{"compound": "Ru4ZnGa2Sn(1 1 2) slab", "space_group": "P4/mmm", "method": "RPBE", "energy of hydrogen adsorption with the revised Perdew–Burke–Ernzerhof (RPBE) functional [eV]": -0.40, "adsorption energy of OH calculated with the RPBE functional [eV]": 0.16, "E_ads(H) − E_ads(OH) (RPBE) [eV]": -0.56}
{"compound": "GeNbSe", "space_group": "P4/nmm", "method": "r2SCAN+rVV10", "net magnetization [μB per atom]": 0.00}
{"compound": "CsTh3N4", "space_group": "R-3m", "method": "r2SCAN+rVV10", "ρ [g/cc]": 9.38, "decomposition energy ΔE_d (compound minus competing phases) [meV/atom]": 133, "cohesive energy [eV per atom]": 6.40, "density of states at the Fermi energy [per eV per atom]": 0.23}
{"compound": "NiRu8Zn7Sb8", "space_group": "Fm-3m", "system": "(211) surface, no spin", "method": "r2SCAN+rVV10", "surface energy [J/m²]": 1.64}
{"compound": "PdCu", "space_group": "R-3m", "lab value": "PdCu (Pm-3m): band gap 0 eV (metallic, no gap)", "method": "r2SCAN", "theoretical bandgap [eV]": 0.00}
{"compound": "SrSnSe2", "space_group": "C2/m", "method": "r2SCAN+rVV10", "ρ [g/cc]": 5.22, "decomposition energy ΔE_d (compound minus competing phases) [meV/atom]": 49, "cohesive energy [eV per atom]": 4.07}
{"compound": "PtSbI", "space_group": "P21/m", "method": "r2SCAN+rVV10", "formation energy [eV per atom]": -0.34}
{"compound": "Mg3In4", "space_group": "I4/mmm", "method": "r2SCAN+rVV10", "formation energy [eV per atom]": -0.11}
{"compound": "KYTh2O6", "space_group": "P-3m1", "method": "r2SCAN", "atomic volume [A^3/atom]": 15.8}
{"compound": "Ge15TeO32", "space_group": "C2", "method": "r2SCANh", "formation energy [eV per atom]": -1.70}
{"compound": "Tl4TiS4", "space_group": "P-1", "method": "r2SCAN+rVV10", "formation energy [eV per atom]": -0.82}
{"compound": "Li7Ge2B3O12", "space_group": "I-4", "method": "B3LYP", "formation energy [eV per atom]": -2.34}